Simulation summary

At the GGA-PBEsol level, VCoB₃ in Cmcm shows a mean atomic volume of 7.6 Å³ per atom. In the lab, it shows a volume of 7.95 Å³/atom (diffraction).
At the r²SCAN level, a (110)-oriented Si₃P₄ surface in Pmn2₁ shows an E_surf of 0.91 J m-2.
At the r²SCAN level, Y₄ON₃ in Pm3̄m shows a γ (most stable face and termination) of 1.07 J m-2.
According to HSE, Zn7CoSe8 in F-43m has a theoretical VBM–CBM gap of 2.59 eV.
According to an estimate of Ce³⁺'s light (r²SCAN+U ΔSCF and a learned potential's force constants), larnite (Ca₂SiO₄) (site: Ca1) has a predicted Stokes shift ΔS of the Ce³⁺ activator of 0.70 eV and an estimated FWHM of each of the two Ce³⁺ emission bands at 300 K of 328 meV.
At the r²SCAN+rVV10 level, LiAgSiTe3 in Cc shows a crystal density of 4.96 g/cm^3, a decomposition energy ΔE_d (compound minus competing phases) of 27 meV/atom and an energy of cohesion of 3.19 eV atom⁻¹.
According to HSE, Ca₉CdO₁₀ in C2/m has a theoretical VBM–CBM gap of 4.87 eV.
According to rev-vdW-DF2, CaIrGe₂ in Cmcm has a magnetic moment per atom of 0.00 μB/atom.